When unstrained Ca2TiSiO6 (Fm-3m) is measured, the volume is 10.17 Å³/atom (diffraction). With SevenNet-l3i5+D3(BJ) (machine-learned potential), we obtain for Ca2TiSiO6 in P4/mmm (-0.5% axial strain in the [110] direction) a volume of 10.4 Å³/atom.
With PBEsol, we obtain for GaAlO3 in Cm (ε_biax = -0.75% in the (100) plane) an E(ε) − E(0) of 1.061 meV per atom and an average in-plane stress (tensile positive) of -2.044 GPa.
Calculations on Mo5Ge3 in I4/mcm with PBE yield a volume of 15.2 Å³/atom.
Calculations on Co2NiSi6 in P-3m1 (ε_biax = -2.4% in the (0001) plane) with SevenNet-0 (machine-learned potential) (remark: without LO-TO splitting) yield a highest optical phonon frequency at Γ of 399 cm-1.